Simulation summary

PBEsol+DMFT gives 3R-MoSe2 (R3m) (+0.75% uniaxial strain along [11-20]) a computed E_g of 0.90 eV. When MoSe2 (3-layer polytype, R3m) is measured, the optical gap is 1.4 eV (nanostructure, 2 layers, 4 K, photoluminescence).

HSE predicts that Ga2AlBAs4 (P-42m, #111) has a computed E_g of 1.22 eV.

PBE0-1/3 predicts that Mg2SiO4 (Fd-3m, #227) has a computed E_g of 8.66 eV. Experiment gives Mg2SiO4 (forsterite, Pnma) a band gap of 8.7 eV (300 K, normal-incidence specular reflectance).

HSE06+D3(BJ) predicts that rhombohedral Bi2Te3 (R-3m, #166) (+1.5% strain applied along the [11-20] axis) has a computed E_g of 0.55 eV. As measured, unstrained Bi2Te3 (R-3m) has a band gap of 0.13 eV (298 K).

PBE0 gives Cs2ThBr5I (I4mm) (-1.6% uniaxial strain along [100]) a computed E_g of 5.59 eV.

HSE predicts that CaAuLi (Imm2) (at 4.5 GPa) has a computed E_g of 0.00 eV. Experiment gives CaAuLi (Pnma) at ambient pressure a band gap of 0 eV (metallic, no gap).

LAK gives Ti3Ru4Ta (Pmmm, #47) a computed E_g of 0.00 eV.

DD-RSH-CAM predicts that MgCdZn2O4 (Pmm2, #25) has a computed E_g of 3.64 eV.

optB86b-vdW predicts that GeSi3 (R-3, #148) (+1% strain applied along the [0001] axis) has a computed E_g of 0.00 eV.

GGA-PBEsol predicts that TiNbCu2 (P4/mmm, #123) has a computed E_g of 0.00 eV.

HSE gives TlAlPAs (P3m1) a computed E_g of 0.47 eV.

LDA gives MgWO4 (Cmcm, #63) a computed E_g of 4.61 eV. In the lab, MgWO4 (wolframite, monoclinic, P2/c) shows a band gap of 4.06 eV.